{"formula": "rock-salt TiC", "sg": "Fm3̄m", "lab value": "volume 10.13 Å³/atom (diffraction)", "xc": "optB88-vdW", "volume [Å³/atom]": 10.2}
{"formula": "monoclinic Ti₃VO₈", "sg": "C2/m", "xc": "DFT-PBE", "remark": "doubtful", "density of states within about 0.4 eV of the Fermi level [states/eV per atom]": 0.283, "spin polarisation near the Fermi level [%]": 89.88}
{"formula": "tetragonal YVO₄", "sg": "I4₁/amd", "lab value": "density 4.22 g/cm³ (298 K), a = 7.133, c = 6.291 Å (zircon, single crystal)", "xc": "DFT-PBEsol", "density [g/cm³]": 4.290, "mean distance to the nearest neighbour [Å]": 1.806, "lattice constant a [Å]": 7.108, "lattice constant c [Å]": 6.246, "mean distance from the Y site to its 8 nearest neighbours [Å]": 2.353}
{"formula": "monoclinic ordered Sb₂Se₀.₅Te₂.₅", "sg": "Cm", "xc": "r2SCAN+D3(BJ)", "shortest distance from Sb to its first shell of neighbours [Å]": 2.614, "longest distance from Sb to its first shell of neighbours [Å]": 3.351}
{"formula": "trigonal ordered Ga₀.₇₅Al₀.₂₅N", "sg": "P3m1", "case": "+1% biaxial (0001) strain at constant perpendicular cell length", "xc": "DFT (LDA)", "mean electron mass [m_e]": 0.22}
{"formula": "HfTe₃", "case": "two-dimensional (2D) nanosheet", "xc": "WC", "remark": "without LO-TO splitting", "top optical phonon [cm-1]": 194}
{"formula": "cubic Na₂VNbO₆", "sg": "Fm3̄m", "xc": "DFT-PBEsol", "volume [Å³/atom]": 11.2}
{"formula": "hexagonal TaSiC₂", "sg": "P6₃mc", "xc": "DFT-PBE", "density of states within about 0.2 eV of the Fermi level [states/eV per atom]": 0.343}
{"formula": "orthorhombic Cu₂Al₃", "sg": "Immm", "xc": "DFT-PBEsol", "longest distance from Al to its first shell of neighbours [Å]": 2.869}
{"formula": "chalcopyrite MgSnAs₂", "xc": "MACE-MPA-0 (machine-learned potential)", "bulk modulus [GPa]": 53}
{"formula": "VTi3Si4", "sg": "Pmmm", "xc": "DFT-PBEsol", "lattice constant a [Å]": 3.500, "lattice constant b [Å]": 4.184, "lattice constant c [Å]": 7.519, "density [g/cm³]": 4.628, "mean distance to the nearest neighbour [Å]": 2.555, "shortest distance from V to its first shell of neighbours [Å]": 2.539}
{"formula": "monoclinic Sn₂Ge₃Si₇", "sg": "Cm", "xc": "GFN1-xTB (tight binding)", "volume [Å³/atom]": 23.9}
{"formula": "rhombohedral ordered YSc₀.₅In₀.₅N₂", "sg": "R3m", "xc": "PET-OMat-S (machine-learned potential)", "lowest optical phonon at the zone centre (negative if imaginary) [cm⁻¹]": 85.68}
{"formula": "cubic Mg₂Ge", "lab value": "shear modulus 46.8 GPa (Voigt average from measured stiffnesses), C11 118 GPa (single crystal, 298 K, adiabatic), C12 23 GPa (sound velocities), C44 46.5 GPa", "xc": "WC", "shear modulus (Hill average) [GPa]": 43.51, "Young's modulus (Hill average) [GPa]": 102.4, "elastic constant C11 [GPa]": 112.0, "elastic constant C12 [GPa]": 23.08, "elastic constant C44 [GPa]": 42.88, "Poisson's ratio (Hill average)": 0.176}
{"formula": "hexagonal Au₂AgIn", "sg": "P6̄m2", "case": "at 0.5 gigapascals", "xc": "DFT (LDA)", "volume [Å³/atom]": 20.4}
{"formula": "In4Te2SeS", "sg": "P3m1", "xc": "PBEsol+D3(BJ)", "calculated smallest direct gap [eV]": 0.183}
{"formula": "monoclinic SrGa₂As₂", "sg": "P2₁/c", "lab value": "SrGa2As2 (monoclinic, P2/m): density 5.175 g/cm³ (200 K, X-ray density)", "xc": "DFT-PBEsol", "lattice constant a [Å]": 7.242, "lattice constant b [Å]": 9.720, "lattice constant c [Å]": 7.454, "density [g/cm³]": 5.307, "mean distance to the nearest neighbour [Å]": 2.614, "β of the conventional cell [°]": 116.0}
{"formula": "MgAs2TiS6", "sg": "R3", "xc": "DFT-PBEsol", "remark": "doubtful", "mean electron mass [m_e]": 1.63}
{"formula": "tetragonal GdPd₂P₂", "sg": "I4/mmm", "case": "at the lattice parameters of CaPd₂P₂", "xc": "PET-OMat-S (machine-learned potential)", "remark": "without LO-TO splitting", "top optical phonon [cm-1]": 422}
{"formula": "monoclinic HfMo₃N₄", "sg": "P2/m", "case": "-3% isotropic strain within the (001) plane", "xc": "DFT-PBE", "longest distance from Mo to its first shell of neighbours [Å]": 2.203, "strain normal to the (001) plane [%]": 1.503}
{"formula": "monoclinic ordered Hf₀.₅Zr₀.₂₅Ti₀.₂₅O₂", "sg": "Pm", "case": "-0.8% isotropic strain within the (001) plane", "xc": "DFT-PBEsol", "hole mass (harmonic mean over directions) [m_e]": 1.458, "energy relative to the unstrained cell [meV/atom]": 1.245, "mean in-plane stress, positive in tension [GPa]": -2.046}
{"formula": "BaMnSb2", "sg": "I4/mmm", "xc": "DFT-PBE", "net moment [μB/atom]": 0.00}
{"formula": "TiCrCN", "sg": "R3m", "xc": "DFT-PBEsol", "remark": "not the ground state", "density of states within about 0.2 eV of the Fermi level [states/eV per atom]": 0.748, "mean Fermi velocity [10⁵ m/s]": 2.353, "spin polarisation near the Fermi level [%]": 43.28, "largest spin moment on one atom [μB]": 1.637}
{"formula": "ZrTiO4", "sg": "P-4m2", "xc": "DFT-PBE", "remark": "doubtful", "hole mass (harmonic mean over directions) [m_e]": 1.193}
{"formula": "trigonal ordered ZrS₁.₅Te₀.₅", "sg": "P3m1", "xc": "optB88-vdW", "density of states within about 0.2 eV of the Fermi level [states/eV per atom]": 0.409}
{"formula": "orthorhombic PbSnO₃", "sg": "Pca2₁", "xc": "vdW-DF2", "mean electron mass [m_e]": 0.60}
{"formula": "rhombohedral ordered MnHf₀.₅Ti₀.₅O₃", "sg": "R3", "xc": "SevenNet-0 (machine-learned potential)", "volume [Å³/atom]": 11.9}
{"formula": "CuAu-ordered GaP₀.₅As₀.₅", "xc": "DFT (r2SCAN)", "volume [Å³/atom]": 21.7}
{"formula": "tetragonal GaSb", "sg": "I4̄m2", "xc": "DFT (LDA)", "volume [Å³/atom]": 22.2}
{"formula": "YHg", "sg": "Pm-3m", "lab value": "volume 24.96 Å³/atom (diffraction)", "xc": "DFT (LDA)", "volume [Å³/atom]": 23.8}
{"formula": "trigonal CuIn₂", "sg": "P3̄m1", "case": "at 4 gigapascals", "xc": "DFT-PBEsol", "lattice constant a [Å]": 3.235, "lattice constant c [Å]": 6.269, "density [g/cm³]": 8.567, "mean distance to the nearest neighbour [Å]": 2.660, "shortest distance from In to its first shell of neighbours [Å]": 2.660, "longest distance from In to its first shell of neighbours [Å]": 2.660}
{"formula": "orthorhombic ScB₃N₄", "sg": "Imm2", "xc": "SevenNet-l3i5 (machine-learned potential)", "remark": "doubtful: it includes the strain energy of another functional's geometry", "energy of formation [eV/atom]": -0.57}